Calculated properties

Compound  Symmetry  System  Theory  Remark  Result  lab value
MnV2Hf  Immm, no. 71  -  HSEsol  -  calculated VBM–CBM gap 0.00 eV  -
ScGe2SbS5  Cm, no. 8  -  HSE06  -  calculated VBM–CBM gap 1.70 eV  -
Nb2CN  P3m1, no. 156  -  HSE06  -  mean density of states in a window of roughly ±0.2 eV centred on E_F 0.505 states/eV per atom  -
LiBC  P-6m2, no. 187  -  r²SCAN  -  lowest zone-center optical phonon frequency (negative if imaginary) 342.6 cm⁻¹  -
SrScInSnO6  R3  -  HSE06  doubtful  hole effective mass m_h* harmonically averaged over directions 3.296 m_0  -
CdBeSe2  Cm, no. 8  under biaxial strain of -2.25% in the (010) plane  PET-OMat-S (machine-learned potential)  -  strain energy per atom 8.236 meV per atom; average of the two in-plane principal stresses (tension taken as positive) -2.593 GPa  -
ZnCo4Ti3  R-3m, no. 166  -  MACE-MPA-0 (machine-learned potential)  -  VRH shear modulus G 63.59 GPa; E_Hill 170.2 GPa; C11 276.8 GPa; C12 130.8 GPa; C13 116.7 GPa; C33 293.6 GPa  -
InSrBa2  P4mm, no. 99  -  PBEsol  -  atomic volume 45.5 Å^3/atom  -
bct Si  I4/mmm, no. 139  -  PBEsol  -  atomic volume 21.2 Å^3/atom  Si (Fd-3m): volume = 20.02 Å³/atom (diffraction)
Zn4CuRuLa2  Amm2, no. 38  -  r²SCAN  -  mean density of states in a window of roughly ±0.2 eV centred on E_F 0.503 states/eV per atom  -
HgPAs  R3m, no. 160  -  HSE06  -  calculated VBM–CBM gap 0.56 eV  -
Hf2SnS2Se4  P3m1  -  optB88-vdW  -  formation energy from the elements -1.16 eV per atom  -
HfSnO3  R3m, no. 160  -  PBEsol  -  atomic volume 14.2 Å^3/atom  -
SnGe5N8  F-43m, no. 216  +1.6% equibiaxial strain in (001), other strain components zero  BEEF-vdW  -  strain energy per atom 6.749 meV per atom; average of the two in-plane principal stresses (tension taken as positive) 6.287 GPa  -
Ga2CuLiSe2S2  C2, no. 5  under biaxial strain of +2.4% in the (010) plane  PBEsol  -  atomic volume 20.7 Å^3/atom  -
Bi3SbP4S4  P1, no. 1  -  rVV10  -  bulk modulus K 22 GPa  -